When LiGaSe$_2$ (lithium gallium selenide) [#122] is calculated with rSCAN, the calculated band gap is 2.7 eV. Experiment gives it a band gap of 3.4 eV (powder, optical band gap). We ran GGA-PBEsol on NaLiMgSe$_2$ [#156] and found that its heat of formation is -1.2 eV atom⁻¹. When Al$_6$As$_5$Sb [#21] is calculated with GGA-PBEsol, the heat of formation is -0.4 eV atom⁻¹. When CaCdO2 [P3121, trigonal] (on the lattice of SrCdO2) is calculated with GGA-PBEsol (remark: without LO-TO splitting), the highest Γ-point phonon frequency is 434 cm^-1. When Sr$_2$LaSbO$_6$ [#12] is calculated with LDA (remark: doubtful: it includes the strain energy of another functional's geometry), the heat of formation is -2.9 eV atom⁻¹. When MgTlInCl$_4$ [#8] is calculated with GGA-PBEsol, the electron effective mass m* is 0.79 mₑ. We ran LDA on D03 Fe3Ga [Fm-3m] (at 4 GPa) and found that its volume per atom is 11 A^3/atom. In experiments on Fe3Ga (Pm-3m) at ambient pressure, the volume is 12.67 Å³/atom (diffraction). We ran AM05 on Ba$_2$ZrSnO$_6$ [#123] and found that its calculated band gap is 2.3 eV. In experiments on BaZr0.5Sn0.5O3 (alloy, Pm-3m), the band gap is 4.2 eV (UV-vis diffuse reflectance at room temperature).